Calculated properties

crystal & symmetry & case & theory & remark & result & measured \\
\hline
Cs1 Nb1 O8 P2 & C2/m & - & r2SCAN & - & volume 16.9 Å³ per atom & volume = 16.70 Å³/atom (diffraction) \\
Bi1 H1 O6 Se2 & Cc & - & r2SCAN+rVV10 & - & mean on site force constant (Bi) 183 N/m; mean on site force constant (H) 223 N/m; mean on site force constant (Se) 530 N/m; mean on site force constant (O) 249 N/m & - \\
Ba1 S6 Sr5 & C2/m & holes in the valence band & HSE06 + spin-orbit coupling & - & highest power factor over relaxation time (300 K) 13 ×10¹⁰ W/(m K² s); highest power factor over relaxation time (600 K) 37 ×10¹⁰ W/(m K² s); highest power factor over relaxation time (900 K) 54 ×10¹⁰ W/(m K² s) & - \\
Al1 In1 Se2 & C2/c & mobile electrons & HSE06 + spin-orbit coupling & - & highest power factor over relaxation time (300 K) 2.7 ×10¹⁰ W/(m K² s); highest power factor over relaxation time (600 K) 9.4 ×10¹⁰ W/(m K² s); highest power factor over relaxation time (900 K) 19 ×10¹⁰ W/(m K² s) & - \\
c-zirconia & - & - & HSE06 & - & electronic permittivity 4.91; refractive index 2.22; birefringence 0.000; reflectance below the gap 0.143; electronic polarisability 4.45 Å³ per formula unit & electronic permittivity = 4.8 (cubic), refractive index = 2.15 (cubic, gemstone cubic zirconia); ZrO2 (baddeleyite, P21/c): size of the birefringence = 0.07 (greatest minus least index) \\
Ba2 In1 S5 Y1 & Cmc2$_1$ & - & r2SCAN and r2SCAN+rVV10 & signs depend on the cell's orientation & electrons' part of the Pockels coefficient (r13) 1.23 pm/V; electrons' part of the Pockels coefficient (r51) 1.29 pm/V; electrons' part of the Pockels coefficient (r23) -0.18 pm/V; electrons' part of the Pockels coefficient (r42) -0.18 pm/V; electrons' part of the Pockels coefficient (r33) -0.33 pm/V & - \\
copper(I) phosphate (Cu$_3$PO$_4$) & P$\bar{4}$3m & - & r2SCAN + spin-orbit coupling & The undoped crystal's own electrons and holes change the coefficient by 10 μV/K or more up to 10²¹ per cm³ at 300 K, up to 10²¹ at 600 K and up to 10²¹ at 900 K, and the second set's often at heavier doping and lower temperature too. Those values, of which some even have their sign reversed, hang on the overlap, and on giving electrons and holes the same relaxation time. r2SCAN can close a real gap. HSE06 gives these bands a gap of 1.15 eV & undoped Seebeck coefficient (300 K) 11 μV/K; undoped Seebeck coefficient (600 K) -3 μV/K; undoped Seebeck coefficient (900 K) -20 μV/K & - \\
Hf1 S6 Zr1 & Pm & - & r2SCAN+rVV10 & - & mean on site force constant (Hf) 233 N/m; mean on site force constant (Zr) 246 N/m; mean on site force constant (S) 155 N/m & - \\
Mg1 Ni1 O4 Pd1 & Imma & at 600 K & r2SCAN+U & - & lattice thermal conductivity within one 100 nm grain (a) 7.3 W/(m K); lattice thermal conductivity within one 100 nm grain (b) 10 W/(m K); lattice thermal conductivity within one 100 nm grain (c) 6.6 W/(m K) & - \\
Sc5Ni4Ga & P4/mmm & - & r2SCAN & - & resistivity at 300 K 17.0 μΩ cm & - \\
K3TaF8 & P63mc & - & r2SCAN & signs depend on the cell's orientation & piezoelectric stress coefficient (e15) 0.07 C/m²; piezoelectric stress coefficient (e31) 0.10 C/m²; piezoelectric stress coefficient (e33) -0.38 C/m² & - \\
Bi2OSe2 & P4/nmm & - & r2SCAN and r2SCAN+rVV10 & - & electronic permittivity 16.7; refractive index 4.09; birefringence 1.310; reflectance below the gap 0.368; electronic polarisability 23.9 Å³ per formula unit; highest polar longitudinal frequency 480 cm-1 & - \\